When HoSc2Mn9 (R-3m) is calculated with r2SCAN (remark: 4f levels left out), the computed band gap is 0.00 eV. When Al3ReO8 (Cmmm) is calculated with r2SCAN, the density is 5.77 g/cm³, the energy above competing phases is 76 meV/atom and the cohesive energy is 6.05 eV/atom. We ran HSE06 on OsB4 (P42/nmc) and found that its volume is 7.8 Å³ per atom. We ran r2SCAN on Mo5IrB4(111) (P4/m) and found that its work function is 4.83 eV. When CdGaF5 (C2/c) is calculated with r2SCAN, the electronic permittivity by r2SCAN is 2.25. When MgBeP2S6 (P-31c) is calculated with HSE06+D3, the computed least direct gap is 3.63 eV, the density is 2.62 g/cm³ and the energy above competing phases is 68 meV/atom. We ran perturbation theory (r2SCAN) on Ba3Bi4 (Fdd2) (temperature: 300, bands: hse06, carriers: holes, doping: 19) and found that its electronic permittivity, as AMSET was given it is 14.5. We ran vdW-DF-cx on Bi3Te4 (R-3m) and found that its density is 8.03 g/cm³, its energy above competing phases is 47 meV/atom and its states at Fermi level is 0.47 per eV per atom. When lambda-Ta2O5 (Pbam) is calculated with r2SCANh, the computed least direct gap is 3.55 eV, the computed band gap with spin-orbit coupling is 3.52 eV, the density is 8.57 g/cm³ and the energy above competing phases is 20 meV/atom. As measured, Ta2O5 (Amm2) has a band gap of 4.0 eV (powder, diffuse reflectance). As measured, Ta2O5 (phase not stated) has a band gap of 4.0 eV. As measured, Ta2O5 (rhombic) has a density of 8.2 g/cm³. We ran r2SCAN+rVV10 on HP3-SiS2(110) and found that its ionization potential is 7.00 eV. We ran PBEsol on BaLa5In2 (P4/mmm) and found that its density is 6.93 g/cm³, its energy above competing phases is 62 meV/atom and its states at Fermi level is 1.14 per eV per atom. When RuBe4Si (F-43m) is calculated with r2SCAN, the density is 5.11 g/cm³, the energy above competing phases is -66 meV/atom and the cohesive energy is 4.75 eV/atom.